r2SCAN+rVV10 predicts that Pb5(PO4)3Cl (P63/m) has a theoretical bandgap energy of 3.75 eV.

HSE06+D3 gives monoclinic CaTe2O5 (P21/c, monoclinic) a theoretical bandgap energy of 4.63 eV.

revPBE gives orthorhombic Ba2HgS5 (Pnma, orthorhombic) a theoretical bandgap energy of 1.69 eV.

rVV10 predicts that fangite (Tl3AsS4) has a theoretical bandgap energy of 1.21 eV. In experiments on it, the band gap is 1.8 eV.

RPBE predicts that tetragonal Sr3Cu2Sc2O5S2 (I4/mmm, tetragonal) has a theoretical bandgap energy of 1.56 eV. Experimentally, it has an optical gap of 3.1 eV (at an unstated temperature).

r2SCAN0 predicts that rhombohedral KAl3(SO4)2(OH)6 (R-3m, rhombohedral) has a theoretical bandgap energy of 9.12 eV.

G0W0@r2SCAN predicts that hexagonal In2BP3O12 (P63/m, hexagonal) (with r2SCAN cell and atomic positions) has a theoretical bandgap energy of 7.51 eV.

revPBE+D3 gives Na2Ga2GeS6 (Fdd2) a theoretical bandgap energy of 2.85 eV. In experiments on Na2Ga2GeS6 (Fdd2), the band gap is 3.1 eV.

DD-RSH-CAM with spin-orbit coupling gives scheelite-type strontium tungstate (with r2SCAN cell and atomic positions) a theoretical bandgap energy of 7.89 eV.

revPBE+D3 gives 1T-platinum disulfide a theoretical bandgap energy of 0.00 eV. Measurements on it find a band gap of 0.95 eV.

MS2 gives olivine-type Tm2ZnS4 (remark: 4f levels left out) a theoretical bandgap energy of 2.62 eV. Measurements on Tm2ZnS4 (Pnma) find a band gap of 3.6 eV (olivine type).

QSGW with the vertex gives sillenite-type Bi12GeO20 (with r2SCAN cell and atomic positions) a theoretical bandgap energy of 4.49 eV. In the lab, it shows an optical gap of 3.0 eV (absorption edge, approximate).

B3LYP gives 3R-zirconium dichloride (R3m, rhombohedral) (remark: it relaxed far from the starting structure) a theoretical bandgap energy of 1.98 eV.

G0W0@PBE predicts that wurtzite magnesium telluride (cell and ions relaxed in r2SCAN+rVV10) has a theoretical bandgap energy of 3.80 eV. In the lab, it shows a band gap of 3.49 eV (β, wurtzite, direct).

PBE0 predicts that spinel zinc gallate (Fd-3m, cubic) has a theoretical bandgap energy of 5.10 eV.

PBE+D3 gives orthorhombic RbSb (P212121, orthorhombic) a theoretical bandgap energy of 0.61 eV. In experiments on it, the band gap is 0.88 eV.

an optimally tuned hybrid with spin-orbit coupling gives orthorhombic CsNbB2O6 (Pmn21, orthorhombic) (with r2SCAN cell and atomic positions) a theoretical bandgap energy of 5.76 eV.

HSE gives orthorhombic Dy4GaSbS9 (Aea2, orthorhombic) (with r2SCAN cell and atomic positions) (remark: 4f levels left out) a theoretical bandgap energy of 3.14 eV. Experiment gives it a band gap of 2.58 eV (orthorhombic).

RPBE predicts that tetragonal europium diselenide (I4/mcm, tetragonal) has a theoretical bandgap energy of 0.00 eV.

HISS predicts that monoclinic hafnium oxide (P21/c, monoclinic) (with r2SCAN cell and atomic positions) has a theoretical bandgap energy of 6.52 eV. In experiments on HfO2 (P21/c), the band gap is 5.8 eV (monoclinic).

r2SCANh predicts that rocksalt strontium oxide (with r2SCAN cell and atomic positions) has a theoretical bandgap energy of 4.61 eV. Measurements on SrO (Fm-3m) find a band gap of 5.8 eV.

QSGW with the vertex predicts that triclinic K2Au2SnS4 (P-1, triclinic) (cell and ions relaxed in r2SCAN+rVV10) has a theoretical bandgap energy of 3.49 eV. Measurements on it find a band gap of 2.75 eV (triclinic).

HSE predicts that antifluorite magnesium plumbide has a theoretical bandgap energy of 0.22 eV.

r2SCANh gives defect pyrochlore silver antimonate a theoretical bandgap energy of 1.93 eV. Experimentally, it has a band gap of 2.3 eV (powder, spectroscopic ellipsometry).

HISS gives beta-K2SO4-type barium orthosilicate (with r2SCAN cell and atomic positions) a theoretical bandgap energy of 7.23 eV.

r2SCAN+DMFT at 600 K with a fixed double counting, paramagnetic predicts that C1b MnNiSb (with r2SCAN cell and atomic positions) has a theoretical bandgap energy of 0.00 eV. In the lab, it shows a band gap of 0 eV (C1_b half-Heusler, metallic, no gap).

RPBE gives trigonal magnesium bromide (P-3m1, trigonal) a theoretical bandgap energy of 4.56 eV. As measured, it has a band gap of 8.2 eV.

r2SCAN+D3 gives NaBaP3O9 (P212121) a theoretical bandgap energy of 6.41 eV.

GGA-PBE gives tetragonal lanthanum copper oxysulfide (P4/nmm, tetragonal) a theoretical bandgap energy of 1.66 eV. Experiment gives it a band gap of 3.14 eV (tetragonal layered LaCuOS-type, powder, optical absorption edge).

B3LYP gives orthorhombic calcium zirconate a theoretical bandgap energy of 5.93 eV.

r2SCAN+D4 predicts that EuMg2Sb2 (P-3m1) has a theoretical bandgap energy of 0.16 eV.

QSGW predicts that RbAuI3 (C2/m) (on the r2SCAN+rVV10 structure) has a theoretical bandgap energy of 1.57 eV. Experimentally, it has a band gap of 1.11 eV (distorted double perovskite, monoclinic, powder absorption spectroscopy).